First-principles data

According to HSE06 hybrid DFT, Sc$_2$CF$_2$ (space group P$\bar{3}$m1, No. 164) has a calculated bandgap of 1.85 eV.

According to HSE06 hybrid DFT, MnTcO$_3$ (space group R3c, No. 161) has a calculated bandgap of 2.49 eV.

As measured, CoTe2 (Pnnm) has a band gap of 0 eV (a metal, no gap). At the r2SCAN+D4 level, CoTe2 (space group P-3m1) shows a calculated bandgap of 0.00 eV.

According to r2SCAN meta-GGA, Rh$_3$RuO$_8$ (space group Immm, No. 71) has a calculated bandgap of 0.00 eV.

According to r2SCAN+rVV10, FeScGeSe5 (space group P-1) has a calculated bandgap of 0.83 eV.

When Zn2SiO4 (R-3) is measured, the band gap is 5.4 eV (willemite). According to HSE06 hybrid DFT, zinc silicate (space group R$\bar{3}$, No. 148) has a calculated bandgap of 4.78 eV.

According to HSE06 with spin-orbit coupling, Rb$_6$Hg$_3$PbSn$_2$ (space group Cmcm, No. 63) has a calculated bandgap of 0.40 eV.

At the r2SCAN+rVV10 level, Tl$_3$GaSb$_4$ (space group P$\bar{4}$3m, No. 215) shows a calculated bandgap of 0.00 eV.

According to DD-RSH-CAM, magnesium sulfide (space group P6$_3$/m, No. 176) has a calculated bandgap of 4.76 eV.

According to HSE06 hybrid DFT, Ca$_2$CoO$_4$ (space group Fddd, No. 70) has a calculated bandgap of 2.86 eV.

According to HSE06 hybrid DFT, AcBiOTeS (space group P4/nmm, No. 129) has a calculated bandgap of 0.88 eV.

According to HSE06 hybrid DFT, WMoO6 (space group I212121) has a calculated bandgap of 3.69 eV.

According to r2SCAN meta-GGA, CaVO3 (space group P21) has a calculated bandgap of 1.66 eV.

According to r2SCAN meta-GGA, K3MnGa2O6(OH)4 (space group C2) has a calculated bandgap of 0.92 eV.

When CsAu (Pm-3m) is measured, the optical gap is 2.5 eV (strong excitonic absorption threshold, weaker absorption at lower energies, optical absorption). According to GW (G0W0@HSE06), CsCl-type cesium auride (space group Pm$\bar{3}$m, No. 221) (start: HSE06) has a calculated bandgap of 2.35 eV.

According to r2SCAN+U+rVV10, KFeH$_4$P$_4$O$_{14}$ (space group P$\bar{1}$, No. 2) has a calculated bandgap of 3.24 eV.